- tetragonal CoAg2Al2 (#107), Cd-on-Al substitution (12-fold site), 1 out of 10: HSE06 hybrid DFT density of electronic states g(E) within roughly 0.4 eV on either side of the Fermi level 0.241 states/eV per atom, spin polarization near EF -18.27 %, highest spin magnetic moment among all atomic sites 1.740 μB
- CrMn2Ni (Fm-3m), V substituting for Cr, 1 in 8: DFT (PBEsol) (remark: doubtful) density of electronic states g(E) within roughly 0.4 eV on either side of the Fermi level 1.054 states/eV per atom, spin polarization near EF -39.47 %, total spin moment per cell 33.37 μB, highest spin magnetic moment among all atomic sites 2.426 μB
- tetragonal La8Sn5P (#82): r2SCAN+SOC density of electronic states g(E) within roughly 0.4 eV on either side of the Fermi level 0.658 states/eV per atom
- cubic ZrZn3 (#221), neutral Zn on the Zr site, 32-atom supercell: TM density of electronic states g(E) within roughly 0.4 eV on either side of the Fermi level 0.615 states/eV per atom
- tetragonal Sc8MnFeAl6 (#139): mBEEF density of electronic states g(E) within roughly 0.4 eV on either side of the Fermi level 0.531 states/eV per atom, spin polarization near EF -18.17 %, highest spin magnetic moment among all atomic sites 3.848 μB
- β′-Mg9Si5: rSCAN density of electronic states g(E) within roughly 0.4 eV on either side of the Fermi level 0.073 states/eV per atom
- rhombohedral Sc4RuRh2Sn (#166), Zn-on-Sn substitution, 1 out of 4: r2SCAN+SOC density of electronic states g(E) within roughly 0.4 eV on either side of the Fermi level 0.478 states/eV per atom
- Ga3Al2P3Sb2 (R3m), Ge substituting for Al (next to 4 P), 12.5% Ge: r2SCAN meta-GGA density of electronic states g(E) within roughly 0.4 eV on either side of the Fermi level 0.079 states/eV per atom
- cubic NpAl3 (#221): HISS (remark: not the ground state) density of electronic states g(E) within roughly 0.4 eV on either side of the Fermi level 0.563 states/eV per atom, spin polarization near EF 32.72 %, highest spin magnetic moment among all atomic sites 3.055 μB; vs observed: ordered moment = 1.3 μB (polycrystal, for Np, neutron diffraction and 237Np Mössbauer spectroscopy)
- monoclinic Ta4Te7S (#6): DFT-LDA (remark: doubtful: the cells may differ in a second way, such as a distortion that only some of them made, so their differences needn't come from the stated change) density of electronic states g(E) within roughly 0.4 eV on either side of the Fermi level 0.561 states/eV per atom
- tetragonal dihafnium silicide (Hf2Si) (#140), Fe-on-Hf substitution, 1 out of 16: DFT (PBEsol) density of electronic states g(E) within roughly 0.4 eV on either side of the Fermi level 0.549 states/eV per atom, spin polarization near EF 7.18 %, total spin moment per cell 1.648 μB, highest spin magnetic moment among all atomic sites 1.956 μB
- HfPdAgAl (F-43m): r2SCAN+SOC density of electronic states g(E) within roughly 0.4 eV on either side of the Fermi level 0.379 states/eV per atom